DFT results

Y3Zn2CdIn6 (C2/m, no. 12) (uniaxially strained by +1% along [010]) was studied in PBEsol (remark: without LO-TO splitting), where its top optical phonon equals 190 cm⁻¹. V2Fe (Cmcm) (on the lattice of Ti2Fe) was studied in PBEsol (remark: without LO-TO splitting), where its top optical phonon equals 260 cm⁻¹. HfIr2Ga (I4/mmm, no. 139) ((001) in-plane biaxial strain of -1.6%) was studied in PET-OMat-S (machine-learned potential), where its lowest optical phonon at the zone centre (negative if imaginary) equals 113.8 cm⁻¹. Within SevenNet-l3i5+D3(BJ) (machine-learned potential), ZnSiN2 (R3m, no. 160) (at a pressure of 10 GPa) is found to have a volume of 10 Å³ per atom. Au2AgZn (P4/mmm) (at 3 GPa) was studied in r²SCAN (remark: doubtful: two programs disagree under PBEsol), where its lattice constant c equals 7.206 Å and its longest distance from Ag to its first shell of neighbours equals 2.994 Å. InAl4N5 (I-4, no. 82) was studied in PET-OMAD-S (machine-learned potential), where its shear modulus (Hill average) equals 94.65 GPa, its Young's modulus (Hill average) equals 242.0 GPa, its elastic constant C11 equals 282.5 GPa, its elastic constant C12 equals 114.9 GPa, its elastic constant C13 equals 147.0 GPa and its elastic constant C33 equals 255.7 GPa. Within r2SCAN+rVV10, TiTaB2 (Amm2) is found to have a density of states within about 0.2 eV of the Fermi level of 0.359 states/eV per atom, a mean Fermi velocity of 4.981 10⁵ m/s, a Drude plasma energy (mean over directions) of 5.014 eV and a resistivity times mean free path, ρλ (mean over directions) of 10.99 10⁻¹⁶ Ω m². ScVO4 (I41/amd) (on the lattice of DyVO4) was studied in r²SCAN (remark: without LO-TO splitting), where its top optical phonon equals 839 cm⁻¹. In the lab, unstrained ScVO4 (I41/amd) shows a highest zone-centre phonon of 914.2 cm⁻¹ (powder, Raman). Within rSCAN, ZrTi2MoGe2 (P4mm, no. 99) (remark: doubtful: it includes the strain energy of another functional's geometry) is found to have an energy of formation of -0.5 eV per atom. Within r²SCAN, K4IBrCl2F4 (Amm2) (-3% biaxial strain in the (001) plane) is found to have a lowest optical phonon at the zone centre (negative if imaginary) of 47.45 cm⁻¹, a mean electronic relative permittivity of 2.512 and a long-wavelength refractive index (mean over directions) of 1.585. Al6PAs5 (P-4m2, no. 115) was studied in GFN1-xTB (tight binding), where its elastic constant C44 equals 39.47 GPa, its Poisson's ratio (Hill average) equals 0.311, its Vickers hardness (empirical estimate) equals 4.424 GPa, its longitudinal speed of sound in a polycrystal equals 5.422 km/s, its transverse speed of sound in a polycrystal equals 2.839 km/s and its elastic Debye temperature equals 339.5 K. Within PET-OMAD-S (machine-learned potential), YZn2Ge (P4/mmm) is found to have a bulk modulus of 78 GPa. Within MACE-MPA-0+D3(BJ) (machine-learned potential), CuAuAl2S4 (I-4, no. 82) is found to have a highest zone-centre vibration of the computed cell of 433.1 cm⁻¹. Within r2SCAN+D3(BJ)+SOC, CdHgZn2Se4 (P-42m, no. 111) is found to have a volume of 25 Å³ per atom. Within vdW-DF-cx, AlZr (P4/nmm, no. 129) (fixed MgZr cell) is found to have a density of states within about 0.2 eV of the Fermi level of 0.889 states/eV per atom and a mean Fermi velocity of 2.905 10⁵ m/s. YZnSbS (R-3m, no. 166) was studied in r2SCAN+D3(BJ), where its lowest optical phonon at the zone centre (negative if imaginary) equals 35.54 cm⁻¹. NaCdPSe4 (I-4, no. 82) (fixed NaCdPS4 cell) was studied in PBEsol, where its lowest optical phonon at the zone centre (negative if imaginary) equals 15.35 cm⁻¹, its mean electronic relative permittivity equals 5.999, its long-wavelength refractive index (mean over directions) equals 2.449 and its birefringence (extraordinary less ordinary index) equals -0.149. LaMnFePb2 (I-4m2) was studied in HSE03 (remark: not the ground state), where its calculated band gap equals 0.0 eV. BaAgSO (Pmmm, no. 47) was studied in HSE06, where its calculated band gap equals 0.0 eV. AgAlO2 (P6_3/mmc, no. 194) ((11-20) in-plane biaxial strain of +0.75%) was studied in CHGNet 0.3.0 (machine-learned potential), where its volume equals 12 Å³ per atom. When unstrained AgAlO2 (P63/mmc) is measured, the volume is 11.09 Å³/atom (diffraction). Within LDA, rutile TiO2 (P4_2/mnm, no. 136) is found to have a volume of 10 Å³ per atom. Experiment gives it a volume of 10.39 Å³/atom (diffraction). V2Sn (I4/mmm, no. 139) (at a pressure of 9 GPa) was studied in HSE06 (remark: without LO-TO splitting), where its top optical phonon equals 291 cm⁻¹. SnPAsO6 (P312, no. 149) was studied in PBEsol, where its volume equals 12 Å³ per atom. Within PBEsol, Ir2SbAsSe2 (P2_1, no. 4) (remark: without LO-TO splitting) is found to have a top optical phonon of 259 cm⁻¹. AuAlTe2 (I-42d, no. 122) was studied in PBEsol, where its shear modulus (Hill average) equals 19.86 GPa, its Young's modulus (Hill average) equals 53.38 GPa, its elastic constant C11 equals 74.21 GPa, its elastic constant C12 equals 48.28 GPa and its elastic constant C13 equals 48.83 GPa. Within PBEsol, TaNb3C3 (R3m) (remark: without LO-TO splitting) is found to have a top optical phonon of 688 cm⁻¹. BaCa3S4 (P4/mmm, no. 123) was studied in r²SCAN, where its energy of formation equals -2.4 eV per atom. Within r2SCAN+rVV10, OsTlOCl4 (C2/m, no. 12) ((100) in-plane biaxial strain of +3%) (remark: without LO-TO splitting) is found to have a top optical phonon of 581 cm⁻¹. Hf3NbPd8 (Immm, no. 71) was studied in LDA, where its density of states within about 0.4 eV of the Fermi level equals 0.530 states/eV per atom. Within r²SCAN, AuMgBi (R-3m, no. 166) (remark: without LO-TO splitting) is found to have a top optical phonon of 236 cm⁻¹. PbCd2S3 (Imm2, no. 44) was studied in r²SCAN (remark: without LO-TO splitting), where its top optical phonon equals 286 cm⁻¹. Within PBEsol+SOC, Cu3Ga (Pm-3m, no. 221) is found to have a density of states within about 0.2 eV of the Fermi level of 0.293 states/eV per atom and a mean Fermi velocity of 10.66 10⁵ m/s.